Computed values

crystal, space group, system, method, volume [Å³ per atom], measured
tetragonal BCNi4, "P4/mmm, no. 123", -, DFT-HSE06, 9, -
Ba2HfZrP4, P2/m, -, DFT-r2SCAN, 25, -
triclinic ordered Au5Sn0.5Ge0.5, "P-1, no. 2", -, DFT-HSE06, 18, -
MoRu7, P-6m2, -, WC, 14, -
orthorhombic Mo2O8Zr, "Pmn2_1, no. 31", +1% uniaxial strain along [010], DFT-r2SCAN, 18, unstrained Mo2O8Zr (Pmn21): volume = 17.87 Å³/atom (diffraction)
hcp Fe, P63/mmc, +0.75% biaxial strain in the (11-20) plane, DFT-HSE06, 10, unstrained Fe (Im-3m): volume = 11.84 Å³/atom (diffraction)
tetragonal O2Si, "I-4, no. 82", -, DFT-r2SCAN, 16, O2Si (P3221): volume = 12.55 Å³/atom (diffraction)
hexagonal ordered Ge0.5Si0.5C, "P-6m2, no. 187", +1% uniaxial strain along [11-20], HSE06+D3(BJ), 14, -
L21 InNi2Ti, -, -, PET-OMat-S (machine-learned potential), 14, -
tetragonal CrHf4, "I4/m, no. 87", -, vdW-DF3-opt1, 19, -
C15 NbCo2, Fd-3m, +2% uniaxial strain along [111], SevenNet-0 (machine-learned potential), 13, unstrained NbCo2 (Fd-3m): volume = 12.95 Å³/atom (diffraction)
AlB3As4, R3m, at 5 GPa, DFT-PBEsol, 15, -
tetragonal HfP2V3, "I4mm, no. 107", -1.5% biaxial strain in the (110) plane, HISS, 13, -
hexagonal BaGaNi, "P6_3/mmc, no. 194", -, N12, 24, -
tetragonal Al7Ba2Sn, "P-4m2, no. 115", -, PET-OMat-S (machine-learned potential), 25, -
tetragonal ordered Na0.5Li0.5InO2, "I-4, no. 82", -, DFT-r2SCAN, 14, -